Computed values

Calculations on PrNiZn in P6̄2m with r²SCAN yield a V/N of 19.2 Å³/atom.
Calculations on FeRh₂Al₈ in Immm with r²SCAN yield a V/N of 14.6 Å³/atom.
With r²SCAN, we obtain for Rb₃LiPb₄ in Cmcm a V/N of 39.6 Å³/atom.
With r²SCAN+U, we obtain for Li2CrV3O8 in C2/c a V/N of 10.1 Å³/atom.
With r²SCAN+rVV10, we obtain for C₂₄H₂₄N₂O₁₂ in P1̄ a V/N of 8.4 Å³/atom.
With r²SCAN+rVV10, we obtain for Hg₂PaBr₅ in I4/mmm a V/N of 36.7 Å³/atom.
With r²SCAN+U+rVV10, we obtain for EuFe₂Br₈ in C2/m a V/N of 33.1 Å³/atom.
Calculations on MgAgIn₂ in I4/mmm with r²SCAN yield a V/N of 21.6 Å³/atom.
With r²SCAN, we obtain for Ca₂RuRhSi₂ in P4̄m2 a V/N of 19.8 Å³/atom.
Measurements on HoMn2 (Fd-3m) find a volume of 17.29 Å³/atom (diffraction). Calculations on HoMn₂ in P6₃/mmc with r²SCAN yield a V/N of 19.7 Å³/atom.
With r²SCAN, we obtain for Ca₂ZnSnO₅ in Cmc2₁ a V/N of 12.6 Å³/atom.
Calculations on Rb2BeVS4 in Fddd with r²SCAN+rVV10 yield a V/N of 25.8 Å³/atom.
Calculations on Rb₂Li₂PaS₄ in C2/m with r²SCAN+rVV10 yield a V/N of 24.6 Å³/atom.
Calculations on La₂Ni₄GeP₃ in P4̄m2 with r²SCAN yield a V/N of 15.7 Å³/atom.
With r²SCAN+U, we obtain for Li₂Mn₃GaO₈ in C2/m a V/N of 10.0 Å³/atom.
With r²SCAN, we obtain for Ta6NbMo2 in C2/m a V/N of 17.5 Å³/atom.
With r²SCAN, we obtain for SrAu₄ in C2/m a V/N of 22.2 Å³/atom.
With r²SCAN+U+rVV10, we obtain for NiFeCl₅ in C2/c a V/N of 23.7 Å³/atom.
Calculations on CrW₃O₁₂ in P1 with r²SCAN yield a V/N of 12.8 Å³/atom.
Calculations on Sr₂Ag₄Ga₃Ge in P4̄m2 with r²SCAN yield a V/N of 21.9 Å³/atom.
With r²SCAN+rVV10, we obtain for LiCeTe₂ in R3̄m a V/N of 30.8 Å³/atom.
Calculations on BaCrS₃ in Pnma with r²SCAN yield a V/N of 22.1 Å³/atom.
Calculations on RbRh(SO4)2 in C2/m with r²SCAN yield a V/N of 14.1 Å³/atom.
With r²SCAN+rVV10, we obtain for LiMgPSe₄ in I4̄ a V/N of 25.9 Å³/atom.